CuAu-ordered In0.5Ga0.5P by GFN1-xTB (tight binding) (remark: without LO-TO splitting) → highest-frequency Γ mode without LO–TO splitting 334 cm-1; vs expt.: In0.5Ga0.5P (alloy, F-43m): highest zone-centre phonon 372 cm⁻¹ (infrared transmission)
orthorhombic ordered W0.5Mo0.5 (space group Cmme), ε_biax = +1% in the (010) plane by MACE-MPA-0 (machine-learned potential) (remark: without LO-TO splitting) → highest-frequency Γ mode without LO–TO splitting 222 cm-1
RbVCl3 (space group P63/mmc), +2.25% biaxial strain in the (0001) plane by MACE-MPA-0 (machine-learned potential) (remark: without LO-TO splitting) → highest-frequency Γ mode without LO–TO splitting 252 cm-1
tetragonal SnS2 (tin(IV) sulfide) (space group I-42d) by optB88-vdW (remark: doubtful: it relaxed to a cell whose proportions differ from the given one's by over 8%; without LO-TO splitting) → highest-frequency Γ mode without LO–TO splitting 321 cm-1; vs expt.: SnS2 (P-3m1): highest zone-centre phonon 339 cm⁻¹ (single crystal, room-temperature far-infrared reflectivity)
SnSiO4 (space group P21212) by DFT-PBEsol (remark: without LO-TO splitting) → highest-frequency Γ mode without LO–TO splitting 794 cm-1
rhombohedral LaLuAl2O6 (space group R32) by DFT-PBE (remark: without LO-TO splitting) → highest-frequency Γ mode without LO–TO splitting 732 cm-1
tetragonal ordered Cd0.5Hg0.5Se (space group P-4m2), ε_biax = -1.5% in the (001) plane by DFT-PBE (remark: without LO-TO splitting) → highest-frequency Γ mode without LO–TO splitting 167 cm-1
PdSeS (space group Pca21), -1.5% biaxial strain in the (001) plane by rVV10 (remark: without LO-TO splitting) → highest-frequency Γ mode without LO–TO splitting 352 cm-1
tetragonal BaS2 (barium disulfide) (space group I4/mmm) by DFT (r2SCAN) (remark: without LO-TO splitting) → highest-frequency Γ mode without LO–TO splitting 503 cm-1; vs expt.: BaS2 (C2/c): highest zone-centre phonon 474 cm⁻¹ (nanostructure, Raman)
CuBrCl, isolated sheet by DFT (r2SCAN) (remark: without LO-TO splitting) → highest-frequency Γ mode without LO–TO splitting 311 cm-1
tetragonal ordered CdTe0.5Se0.5 (space group P-4m2), ε_biax = -1.5% in the (001) plane by CHGNet 0.3.0 (machine-learned potential) (remark: without LO-TO splitting) → highest-frequency Γ mode without LO–TO splitting 135 cm-1
hexagonal AlB5As6 (space group P-62m) by GFN1-xTB (tight binding) (remark: doubtful: it relaxed to a cell whose proportions differ from the given one's by over 8%; without LO-TO splitting) → highest-frequency Γ mode without LO–TO splitting 899 cm-1
C40 chromium disilicide, ε_biax = -2.25% in the (0001) plane by SevenNet-0 (machine-learned potential) (remark: without LO-TO splitting) → highest-frequency Γ mode without LO–TO splitting 358 cm-1; vs expt.: CrSi2 (P6222): highest zone-centre phonon 456 cm⁻¹ (the highest Raman-active mode, at 295 K, by Raman spectroscopy, on a single crystal)
hexagonal AgCuAl2 (space group P-6m2), ε_biax = -1.5% in the (0001) plane by DFT-PBEsol (remark: without LO-TO splitting) → highest-frequency Γ mode without LO–TO splitting 296 cm-1
rhombohedral Al2InGaO6 (space group R3) by SevenNet-l3i5 (machine-learned potential) (remark: without LO-TO splitting) → highest-frequency Γ mode without LO–TO splitting 670 cm-1
Ir2Pt2AlAs (space group P4mm) by PET-MAD-S 1.6 (machine-learned potential) (remark: without LO-TO splitting) → highest-frequency Γ mode without LO–TO splitting 459 cm-1
trigonal ordered Hg0.5Zn0.5Se (space group P3m1), under +3% shear between [11-20] and [1-100] by Stillinger-Weber (force field) (remark: without LO-TO splitting) → highest-frequency Γ mode without LO–TO splitting 318 cm-1
dhcp Al (space group P63/mmc) by DFT-PBE (remark: without LO-TO splitting) → highest-frequency Γ mode without LO–TO splitting 314 cm-1
monoclinic AlB5P6 (space group Cm) by SevenNet-l3i5 (machine-learned potential) (remark: without LO-TO splitting) → highest-frequency Γ mode without LO–TO splitting 748 cm-1
trigonal In2CO (space group P3m1) by SevenNet-l3i5 (machine-learned potential) (remark: without LO-TO splitting) → highest-frequency Γ mode without LO–TO splitting 594 cm-1
tetragonal SrHfRu2Si2 (space group P4mm) by MACE-MPA-0 (machine-learned potential) (remark: without LO-TO splitting) → highest-frequency Γ mode without LO–TO splitting 322 cm-1
monoclinic InS (indium monosulfide) (space group C2/m) by DFT (LDA) (remark: without LO-TO splitting) → highest-frequency Γ mode without LO–TO splitting 299 cm-1; vs expt.: InS (Pnnm): highest zone-centre phonon 317.6 cm⁻¹ (single crystal, 300 K, Raman scattering)
monoclinic Ge2CdZnO4 (space group Cm) by MACE-MPA-0 (machine-learned potential) (remark: without LO-TO splitting) → highest-frequency Γ mode without LO–TO splitting 557 cm-1
RuBr3 (ruthenium(III) bromide), isolated sheet by DFT-PBE (remark: without LO-TO splitting) → highest-frequency Γ mode without LO–TO splitting 227 cm-1